DFT results

Experimentally, GeO2 (rutile, P42/mnm) has a band gap of 4.68 eV (10 K, optical absorption). When alpha-PbO2-type germanium oxide is calculated with PBEsol, the calculated minimum direct band gap is 1.900 eV.
When MnFe2(010) in Cmmm, No. 65 (film 4.0 angstroms in thickness) is calculated with PBE (remark: doubtful), the D(E) averaged from about 0.2 eV below to about 0.2 eV above EF is 1.006 states/eV per atom, the spin polarization around the Fermi energy is -30.78 % and the highest spin magnetic moment among all atomic sites is 2.680 μ_B.
When the (100) surface of YNi2P2 in I4/mmm (7.7 Å film) is calculated with PBE (remark: doubtful: it includes the strain energy of another functional's geometry), the surface energy σ is 1.6 J/m².
When an isolated sheet of WMoTe4 is calculated with PW91, the electron affinity χ is 3.6 eV.
When Ga3AlAs3Sb in Amm2, No. 38 is calculated with r2SCAN, the a-axis length is 4.095 Å, the b is 8.189 Å and the unit-cell edge length c is 11.57 Å.
We ran r2SCAN+rVV10 on the point defect Vac_Hf⁰ in CrTiHfN3 in Imm2, No. 44 (supercell size: 30 atoms) and found that its D(E) averaged from about 0.4 eV below to about 0.4 eV above EF is 0.242 states/eV per atom, its spin polarization around the Fermi energy is -12.11 %, its net spin magnetisation per cell is 10.78 μ_B and its highest spin magnetic moment among all atomic sites is 2.407 μ_B.
When Ti2GeSi3 in C2 is calculated with PBEsol, the a-axis length is 4.816 Å, the b is 8.271 Å, the unit-cell edge length c is 4.913 Å, the density ρ is 4.917 g/cm³, the mean distance to the closest neighbouring atom is 2.546 Å and the conventional-cell β is 119.3 degrees.
When Ga4Al4Si3GeO20 in P1, No. 1 is calculated with PBE, the electron band mass is 0.40 mₑ.